First-principles data

At the HSE06+D3(BJ) level, ordered AlP₀.₆Sb₀.₄ (space group I4̄m2) shows a theoretical bandgap of 1.6 eV.
According to PBE0@PBE, the (112̄0) face of ordered Cd₀.₅Zn₀.₅Te (space group R3m) (6.6 Å thick) has a theoretical bandgap of 3.0 eV.
According to DFT (PBEsol), ordered AlAs₀.₅Sb₀.₅ (space group P3m1) has a theoretical bandgap of 0.3 eV.
At the PBE0 level, ordered Zn₀.₇₅Cd₀.₂₅O (space group P4̄3m) shows a theoretical bandgap of 2.5 eV. When Zn0.75Cd0.25O (alloy, P63mc) is measured, the band gap is 2.46 eV (film, near-band-edge luminescence).